{"compound": "magnesium metasilicate", "space_group": "C2/m, No. 12", "system": "(001) surface plane, 11.0 Å film", "method": "DFT-PBEsol", "ionisation energy [eV]": 6.1}
{"compound": "praseodymium", "space_group": "P6_3/mmc, No. 194", "observed": "Pr (α-dcph, P63/mmc): ordered moment 0.36 μB (for Pr)", "method": "DFT (LDA)", "average DOS within approximately ±0.2 eV of the Fermi level [states/eV per atom]": 6.184, "Fermi velocity averaged over the Fermi surface [10⁵ m/s]": 1.091, "degree of spin polarisation around EF [%]": 67.06, "highest spin moment of any atom [μ_B]": 1.695}
{"compound": "Cs4Li2InGaCl12", "space_group": "I4/mmm, No. 139", "method": "DFT-PBEsol", "CBM effective mass [m0]": 0.64}
{"compound": "2H-copper gallium oxide", "system": "(10-10) surface plane, 7.6 Å film", "observed": "bulk CuGaO2 (Pna21): band gap 1.47 eV (powder, diffuse reflectance absorption edge)", "method": "B3LYP+D4", "computed minimum vertical band gap [eV]": 3.252}
{"compound": "ordered Zr0.5Ti0.5O2", "space_group": "P2_12_12, No. 18", "observed": "Zr0.5Ti0.5O2 (orthorhombic, Pbcn): density 5.15 g/cm³ (theoretical density from unit cell)", "method": "DFT-PBE", "cell length a [Å]": 4.761, "cell parameter along the b axis [Å]": 5.123, "cell parameter along the c axis [Å]": 5.693, "calculated density [g cm⁻³]": 4.858, "mean nearest-neighbour (NN) spacing [Å]": 1.964, "shortest nearest-neighbor distance [Å]": 1.901}
{"compound": "CdZnSeTe", "space_group": "R3m, No. 160", "system": "(11-20) surface plane, 8.6 Å film", "method": "HSE06@PBE", "computed bandgap energy [eV]": 2.2}
{"compound": "CoCuAl", "space_group": "I4mm, No. 107", "system": "(110) surface plane, 10.0 Å film", "method": "WC", "average DOS within approximately ±0.2 eV of the Fermi level [states/eV per atom]": 0.787}
{"compound": "Al4InP3Sb2", "space_group": "Cm, No. 8", "method": "DFT-PBEsol", "CBM effective mass [m0]": 0.36}
{"compound": "Pb6SiO8", "space_group": "P6_3mc, No. 186", "method": "DFT-PBEsol", "cell length a [Å]": 7.470, "cell parameter along the c axis [Å]": 12.20}
{"compound": "Ga5AlN4As2", "space_group": "P3m1, No. 156", "system": "point defect Se_N (site 2 of 4), 1 in 12", "method": "BLYP+D3", "remark": "doubtful: it includes the strain energy of another functional's geometry", "substitution energy [eV]": 0.2}
{"compound": "TiCu2", "system": "(001) film, about 9 Å thick (on the ordered crystal's own axes), with Si for the outermost Cu", "method": "DFT-PBEsol", "average DOS within approximately ±0.2 eV of the Fermi level [states/eV per atom]": 0.717}
{"compound": "PtCdPb", "space_group": "F-43m, No. 216", "method": "MACE-MPA-0 (machine-learned potential)", "E_f [eV per atom]": -0.2}
{"compound": "TlGaTe2", "space_group": "I4/mcm", "system": "(100) surface, 8.4 Å film", "method": "DFT-PBEsol", "EA [eV]": 4.6}
{"compound": "Cd4Hg2SeS5", "space_group": "P3m1, No. 156", "method": "PET-OMat-S (machine-learned potential)", "elastic stiffness c44 [GPa]": 14.50, "maximum phonon frequency at Γ (simulation cell) [cm-1]": 275.9, "enthalpy of mixing ΔH_mix from the P3m1 end members Cd2HgS3 and Cd2HgSe3 [meV per atom]": 8.265, "ν (Hill average)": 0.348, "speed of sound (longitudinal, polycrystalline) [km s⁻¹]": 3.593, "transverse elastic wave velocity in the polycrystal [km s⁻¹]": 1.735}
{"compound": "Bi2Sb2SeSTe4", "system": "neutral Te vacancy (site 2 of 4) in a sheet, 20-atom cell", "method": "DFT-PBE", "remark": "doubtful", "work function φ [eV]": 5.0}
{"compound": "novgorodovaite (CaCH2O3Cl)", "system": "point defect Li_i⁰, 32-atom cell", "method": "PBE+D3", "total spin magnetic moment of the cell [μ_B]": 1, "highest spin moment of any atom [μ_B]": 0.271}
{"compound": "beta-tin", "system": "(100) surface plane, 5.9 Å film", "observed": "work function 4.4 eV ((100) face)", "method": "revPBE", "work function φ [eV]": 3.8}
{"compound": "TiSn2S3Se3", "space_group": "P3m1, No. 156", "system": "point defect O_i⁰, 36-atom cell, from the pure elements", "method": "DFT-r2SCAN", "remark": "doubtful: it includes the strain energy of another functional's geometry", "formation energy [eV]": -0.4}
{"compound": "ZrSi", "system": "(010) film, about 10 Å thick, with Pt for the outermost Zr", "method": "revPBE", "average DOS within approximately ±0.2 eV of the Fermi level [states/eV per atom]": 0.479}
{"compound": "MgCdZnO3", "space_group": "Imm2, No. 44", "system": "point defect Cu_Cd, 1 in 5", "method": "PBE+D3(BJ)", "remark": "doubtful: it includes the strain energy of another functional's geometry", "substitution energy [eV]": 1.3}
{"compound": "Al4PAs3", "space_group": "Amm2", "system": "neutral H interstitial, 32-atom cell, from the pure elements", "method": "DFT-PBE", "formation energy [eV]": 1.8}
{"compound": "TaNb2C3", "space_group": "P2/m", "method": "DFT-r2SCAN", "cell length a [Å]": 5.487, "cell parameter along the b axis [Å]": 3.162, "cell parameter along the c axis [Å]": 7.750}
{"compound": "HfPtSi2", "space_group": "Pmn2_1, No. 31", "system": "point defect Hf_Pt⁰, 32-atom cell, from the pure elements", "method": "DFT-PBEsol", "formation energy [eV]": 1.1}
{"compound": "ordered AlW0.5Mo1.5", "space_group": "P2/m, No. 10", "method": "DFT-PBE", "average DOS within approximately ±0.4 eV of the Fermi level [states/eV per atom]": 0.641}
{"compound": "Hf2TaC3", "space_group": "I4/mmm, No. 139", "method": "SevenNet-0 (machine-learned potential)", "volume per atom [A^3/atom]": 12}
{"compound": "rocksalt lithium chloride", "system": "(110) surface plane, 3.6 Å film", "method": "MS2", "remark": "doubtful: it includes the strain energy of another functional's geometry", "surface energy σ [J m⁻²]": 0.3}
{"compound": "InGaAl2As2Sb2", "space_group": "Pm, No. 6", "method": "DFT-r2SCAN", "speed of sound (longitudinal, polycrystalline) [km s⁻¹]": 4.576, "transverse elastic wave velocity in the polycrystal [km s⁻¹]": 2.590, "Debye temperature from elastic constants [K]": 284.2}
{"compound": "PbFCl-type zirconium oxysulfide", "system": "(100) surface plane, 3.6 Å film", "method": "DFT-r2SCAN", "ionisation energy [eV]": 6.7}
{"compound": "ordered Ge0.5Si0.5O2", "space_group": "Cmmm, No. 65", "system": "(100) surface plane, 12.3 Å film", "method": "PBE+D3", "surface energy σ [J m⁻²]": 1.5}
{"compound": "molybdenum dioxide", "system": "(100) surface slab, about 9 Å thick, with S for the outermost O", "method": "PW91", "net magnetic moment μ [μB per atom]": 0.3}
{"compound": "lithium fluoride", "space_group": "Fm-3m, No. 225", "system": "point defect Cd_Li, 1 in 16", "method": "DFT-PBE", "total spin magnetic moment of the cell [μ_B]": 0.981, "highest spin moment of any atom [μ_B]": 0.240}
{"compound": "Al4Zr2C5", "space_group": "R-3m, No. 166", "system": "point defect Sn_Al (site 2 of 2), 8.33% Sn", "method": "DFT (LDA)", "average DOS within approximately ±0.4 eV of the Fermi level [states/eV per atom]": 0.143}